- Sb2Se (space group No. 164): rev-vdW-DF2 energy of formation -0.1 eV per atom
- GaIrTi6 (space group No. 200): DFT-r2SCAN largest atomic moment 0.44 μB, magnetisation 0.33 T, size of the spin polarisation at Fermi level 16 %, lead of parallel spins over the best other order 7 meV per magnetic atom
- wurtz-stannite Ag2CdGeS4: DFT-r2SCAN binding energy of a hydrogen-like donor 28.8 meV, orbital radius of a hydrogen-like donor 27.1 Å, static permittivity that screens a point charge 9.2
- BeCu7 (space group No. 225): DFT-r2SCAN net moment 0.0 μB per atom
- As2HfNi4 (space group No. 136): DFT-r2SCAN density 10.26 g/cm³, energy above competing phases 12 meV/atom, cohesive energy 4.89 eV/atom, states at Fermi level 0.77 per eV per atom
- 1T-CrTe2 (space group P-3m1): vdW-DF-cx computed band gap 0.0 eV
- MnMoN2 (space group No. 57): DFT-r2SCAN density 7.39 g/cm³, energy above competing phases 11 meV/atom, cohesive energy 5.24 eV/atom
- CaSn2F6 (space group P21/c): r2SCAN+rVV10 volume 16 Å³ per atom [measured: CaSn2F6 (P-1): volume = 16.73 Å³/atom (diffraction)]
- NiAu (space group P4/nmm): DFT-r2SCAN shear modulus 34 GPa, Young's modulus 94 GPa [measured: NiAu (alloy, Fm-3m): Young's modulus = 101 GPa (compression test)]
- L10 VIr (space group P4/mmm): DFT-r2SCAN largest atomic moment 0.68 μB, magnetisation 0.00 T, size of the spin polarisation at Fermi level 0.00 %, lead of parallel spins over the best other order -14 meV per magnetic atom
- BaTh31 (space group Pm-3m): DFT-PBEsol shear modulus 44 GPa, Young's modulus 105 GPa
- LiSr2Ge3 (space group Pnnm): DFT-r2SCAN volume 25 Å³ per atom
- AlNbRu2(100) (space group No. 225): DFT-r2SCAN surface energy 3.1 J/m²
- HfOZr2(11-1) (space group No. 15): DFT-r2SCAN surface energy 2.0 J/m²
- BaO4Sn3 (space group No. 190), gap: G0W0, wavelength: 589, thickness: 500: r2SCAN+rVV10 with independent particles and G0W0's gap, at 589 nm refractive index at 589 nm, if that lies below the direct gap 2.40, birefringence at 589 nm, if that lies below the direct gap 0.078
- AlLa2Pd2(100) (space group No. 15): DFT-r2SCAN work function 2.5 eV
- PdScSn (space group No. 190): r2SCAN+rVV10 elongation of the equilibrium shape 1, flatness of the equilibrium shape 1.15, mean surface energy of the equilibrium shape 1.39 J/m², formation energy of a 5 nm particle -0.694 eV per atom, sphericity of the equilibrium shape 0.95
- NaCN2H (monosodium cyanamide) (space group No. 57): DFT-r2SCAN volume 12 Å³ per atom [measured: volume = 11.86 Å³/atom (diffraction)]
- AgN2Zr4(023) (space group No. 63): DFT-r2SCAN work function 3.5 eV
- Tl2HfS3 (space group P21/m): DFT-HSE06 energy of formation -1.1 eV per atom
- AgPrSb2 (space group No. 129): r2SCAN+rVV10 (remark: 4f levels left out) computed band gap 0.0 eV
- Bi10Ca2O17 (space group No. 1), Sc on the Ca site: the study of a defect in HSE06 (with r2SCAN+rVV10's lattice and size correction) defect's donor level by HSE06, below the conduction-band bottom 0.62 eV, defect's acceptor level by HSE06, above the valence-band top 2.95 eV, defect's deepest level by HSE06, from the nearer band edge 0.62 eV
- Er2CuGa (space group P4/mmm), (111) surface: DFT-r2SCAN surface energy 1.3 J/m²
- O4SnTi (space group No. 65): G0W0 with the Bethe-Salpeter equation (from r2SCAN) computed optical gap by G0W0 and the Bethe-Salpeter equation 3.36 eV, energy of the lowest direct exciton by G0W0 and the Bethe-Salpeter equation 3.36 eV, computed binding energy of the exciton that the optical gap counts 0.34 eV
- CuAu-ordered AsGa2P (space group No. 115), S at an interstitial site: the study of a defect in DD-RSH-CAM (with r2SCAN's lattice and size correction) defect's donor level by DD-RSH-CAM, below the conduction-band bottom 1.83 eV, defect's deepest level by DD-RSH-CAM, from the nearer band edge 0.09 eV
- Cu2NiZn5 (space group No. 123): r2SCAN+rVV10 density 8.62 g/cm³, energy above competing phases 31 meV/atom, cohesive energy 2.83 eV/atom, states at Fermi level 0.31 per eV per atom
- AsB2P (space group No. 122): derived from HSE06, and from the study of doping limits (r2SCAN, against HSE06's band edges) span between the two doping limits 3.15 eV
- Au2CuSr3 (space group No. 62): DFT-r2SCAN energy of formation -0.6 eV per atom
- Bi2KSr (space group No. 12): DFT-r2SCAN volume 41 Å³ per atom
- Cu15Si4-type Ge4Li15(110): RPBE adsorption energy of N by RPBE -0.27 eV
- BiCuTe2 (space group No. 156): r2SCAN+rVV10 volume 29 Å³ per atom
- AsO4P (space group No. 62): DFT-HSE06 computed least direct gap 6.50 eV